| formula | symmetry | system | experimental value | theory | remark | result |
|---|---|---|---|---|---|---|
| CuInSiSe4 | I-4, No. 82 | - | - | DFT-r2SCAN | - | lattice constant a 5.834 Å; lattice constant c 10.36 Å; density 4.917 g/cm³; mean distance to the nearest neighbour 2.356 Å |
| LiAg3I4 | I-42m, No. 121 | - | - | DFT-r2SCAN | - | lattice constant a 6.535 Å; lattice constant c 13.05 Å; density 4.993 g/cm³; mean distance to the nearest neighbour 2.800 Å; shortest distance from I to its first shell of neighbours 2.770 Å; longest distance from I to its first shell of neighbours 2.851 Å |
| LaCuS2 | P3m1, No. 156 | at 3 GPa | LaCuS2 (monoclinic, P21/c) at ambient pressure: density 5.3 g/cm³ (single crystal, X-ray density) | DFT-r2SCAN | - | lattice constant a 4.043 Å; lattice constant c 6.175 Å; density 5.065 g/cm³; mean distance to the nearest neighbour 2.430 Å; shortest distance from Cu to its first shell of neighbours 2.259 Å; longest distance from Cu to its first shell of neighbours 2.417 Å |
| marcasite-type ruthenium diarsenide | - | ε_[001] = +2%, uniaxial | RuAs2 (Pnnm): a = 5.428, b = 6.183, c = 2.969 Å (diffraction, on the paper's own axes); unstrained RuAs2 (loellingite, Pnnm): density 8.364 g/cm³ (298 K) | DFT-r2SCAN | - | lattice constant a 5.401 Å; lattice constant b 6.200 Å; lattice constant c 3.061 Å; density 8.130 g/cm³; mean distance to the nearest neighbour 2.456 Å; shortest distance from As to its first shell of neighbours 2.456 Å |
| KLi2AsS4 | I-42m, No. 121 | - | - | DFT-r2SCAN | - | lattice constant a 6.593 Å; lattice constant c 8.253 Å; density 2.372 g/cm³; mean distance to the nearest neighbour 2.384 Å |
| TaPt2SeS4Te | Cm, No. 8 | - | - | r2SCAN+D3(BJ) | doubtful: two programs disagree under rVV10 | lattice constant a 13.20 Å |
| LiBSe2 | I-42d | - | - | DFT-r2SCAN | - | lattice constant a 5.682 Å; lattice constant c 8.809 Å; density 4.103 g/cm³; mean distance to the nearest neighbour 2.194 Å |
| InGa5Sb6 | P3m1, No. 156 | - | - | DFT-r2SCAN | - | lattice constant a 4.368 Å; lattice constant c 21.68 Å; density 5.534 g/cm³; mean distance to the nearest neighbour 2.674 Å; shortest distance from In to its first shell of neighbours 2.756 Å; longest distance from In to its first shell of neighbours 2.830 Å |
| ilmenite-type MgGeO3 | R-3 | -1% uniaxial strain along [0001] | unstrained MgGeO3 (R-3): a = 4.937, c = 13.741 Å (298 K, X-ray powder diffraction); unstrained MgGeO3 (ilmenite, R-3): density 4.97 g/cm³ | DFT-r2SCAN | - | lattice constant a 4.951 Å; lattice constant c 13.61 Å; density 4.998 g/cm³; mean distance to the nearest neighbour 1.892 Å; shortest distance from O to its first shell of neighbours 1.861 Å; longest distance from O to its first shell of neighbours 2.166 Å |
| YScO4 | Cm | at 9 GPa | - | DFT-HSE06 | - | lattice constant a 6.593 Å; lattice constant b 3.487 Å; lattice constant c 5.836 Å; density 4.925 g/cm³; mean distance to the nearest neighbour 1.885 Å; shortest distance from Y to its first shell of neighbours 2.169 Å |
| Eu2Pd4AsP3 | Amm2 | - | - | DFT-PBEsol | - | lattice constant a 5.898 Å; lattice constant b 5.867 Å; lattice constant c 9.863 Å; density 8.734 g/cm³; mean distance to the nearest neighbour 2.505 Å |
| Li3Ti3Ir3SnSi2 | Imm2, No. 44 | +0.75% (100) biaxial strain | - | DFT-HSE06 | - | lattice constant a 4.241 Å; lattice constant b 12.90 Å; lattice constant c 6.112 Å; density 9.101 g/cm³; mean distance to the nearest neighbour 2.550 Å; shortest distance from Si to its first shell of neighbours 2.566 Å |
| Heusler TiFe2Ga | - | - | a = 5.854 Å (diffraction) | DFT-r2SCAN | doubtful | lattice constant a 5.962 Å; density 7.187 g/cm³; mean distance to the nearest neighbour 2.582 Å |
| Hf3TaSe6Te2 | P2/m, No. 10 | - | - | r2SCAN+rVV10 | - | lattice constant a 6.468 Å; lattice constant b 3.721 Å; lattice constant c 12.86 Å; density 7.754 g/cm³; mean distance to the nearest neighbour 2.676 Å; β of the conventional cell 90.44 ° |
| Al5C3N | P63mc, No. 186 | -1% (0001) biaxial strain | unstrained Al5C3N (8H, P63mc): a = 3.281, c = 21.67 Å; unstrained Al5C3N (P63mc): density 3.039 g/cm³ (X-ray density, X-ray diffraction) | DFT-r2SCAN | - | lattice constant a 3.256 Å; lattice constant c 21.75 Å; density 3.075 g/cm³; mean distance to the nearest neighbour 1.915 Å; shortest distance from Al to its first shell of neighbours 1.841 Å; longest distance from Al to its first shell of neighbours 2.149 Å |
| ordered Zn0.5Cd0.5S0.5Se0.5 | Cm, No. 8 | - | - | DFT-r2SCAN | - | lattice constant a 15.12 Å; lattice constant b 4.048 Å; lattice constant c 7.088 Å; density 4.997 g/cm³; mean distance to the nearest neighbour 2.424 Å; β of the conventional cell 117.8 ° |